orthorhombic CsRbCaBr2Cl2 (Cmcm, #63); DFT-r2SCAN; cell volume per atom: 36.6 Å3/atom
rhombohedral RhAsSe3 (R-3, #148); rev-vdW-DF2; cell volume per atom: 22.7 Å3/atom
orthorhombic potassium nickel trichloride (KNiCl3) (Pnma, #62); r2SCAN+U; cell volume per atom: 22.3 Å3/atom; vs experimental value: KNiCl3 (P63cm): volume 23.80 Å³/atom (diffraction)
rhombohedral Ti2MoCo9 (R3m, #160); DFT-r2SCAN; cell volume per atom: 11.5 Å3/atom
Tl2PdBr4 (P4/mmm); r2SCAN+rVV10; cell volume per atom: 33.3 Å3/atom
triclinic Cu2TiF8 (P-1, #2); r2SCAN+U; cell volume per atom: 14.7 Å3/atom
ScPt2Al (Fm-3m); DFT-PBEsol; cell volume per atom: 15.8 Å3/atom
Li2NiF4 (Imma); DFT-r2SCAN; cell volume per atom: 10.1 Å3/atom
NbPtB (Pnma); DFT-r2SCAN; cell volume per atom: 12.8 Å3/atom
monoclinic Ba2CuPdO4 (C2/m, #12); DFT-r2SCAN; cell volume per atom: 16.8 Å3/atom
monoclinic AgAl(SeO4)2 (C2/m, #12); DFT-r2SCAN; cell volume per atom: 13.0 Å3/atom
orthorhombic barium metasilicate (BaSiO3) (Pna2_1, #33); DFT-HSE06; cell volume per atom: 16.2 Å3/atom
rhombohedral CeNi3Cd2 (R3m, #160); DFT-r2SCAN; cell volume per atom: 16.4 Å3/atom
triclinic MnFeOF5 (P1, #1); r2SCAN+rVV10; cell volume per atom: 11.2 Å3/atom
monoclinic SeO2Cl2 (P2_1/c, #14); r2SCAN+D4; cell volume per atom: 21.1 Å3/atom
BaFe2Te2Se (Amm2); DFT-r2SCAN; cell volume per atom: 29.5 Å3/atom
orthorhombic Bi2PtO2S2 (Cmcm, #63); r2SCAN+D4; cell volume per atom: 19.4 Å3/atom
orthorhombic TlMnCrSe3 (Cmcm, #63); DFT-r2SCAN; cell volume per atom: 23.5 Å3/atom
rhombohedral YNiPt2 (R-3m, #166); DFT-r2SCAN; cell volume per atom: 17.0 Å3/atom
alpha-silver(II) fluoride; DFT-r2SCAN; cell volume per atom: 13.9 Å3/atom; vs experimental value: volume 13.80 Å³/atom (diffraction)
monoclinic Lu2Co2AlSi3 (Cm, #8); DFT (LDA); cell volume per atom: 14.5 Å3/atom
trigonal La2GeBr2 (P-3m1, #164); r2SCAN+rVV10; cell volume per atom: 33.3 Å3/atom
Zintl phase sodium thallide; DFT-PBEsol; cell volume per atom: 26.2 Å3/atom; vs experimental value: volume 25.97 Å³/atom (diffraction)
rhombohedral PdAuGa4 (R-3m, #166); DFT-r2SCAN; cell volume per atom: 18.1 Å3/atom
cubic Pa4OsTe3 (Im-3m, #229); DFT-r2SCAN; cell volume per atom: 25.5 Å3/atom
monoclinic In(TeO3)F (P2_1/c, #14); r2SCAN+rVV10; cell volume per atom: 13.9 Å3/atom; vs experimental value: volume 14.35 Å³/atom (293 K, diffraction)
monoclinic Ti2TaC2 (Cm, #8); DFT-r2SCAN; cell volume per atom: 12.4 Å3/atom
trigonal Ra2LaTaO6 (P-3m1, #164); r2SCANh; cell volume per atom: 20.4 Å3/atom
tetragonal Ag2CoCl4 (I-42m, #121); r2SCAN+U; cell volume per atom: 27.4 Å3/atom
hexagonal Cs6NaSbTe (P-6, #174); DFT-r2SCAN; cell volume per atom: 61.2 Å3/atom
orthorhombic FeSeI (I2_12_12_1, #24); DFT-r2SCAN; cell volume per atom: 32.3 Å3/atom
triclinic LiGaB2O5 (P-1, #2); DFT-r2SCAN; cell volume per atom: 9.1 Å3/atom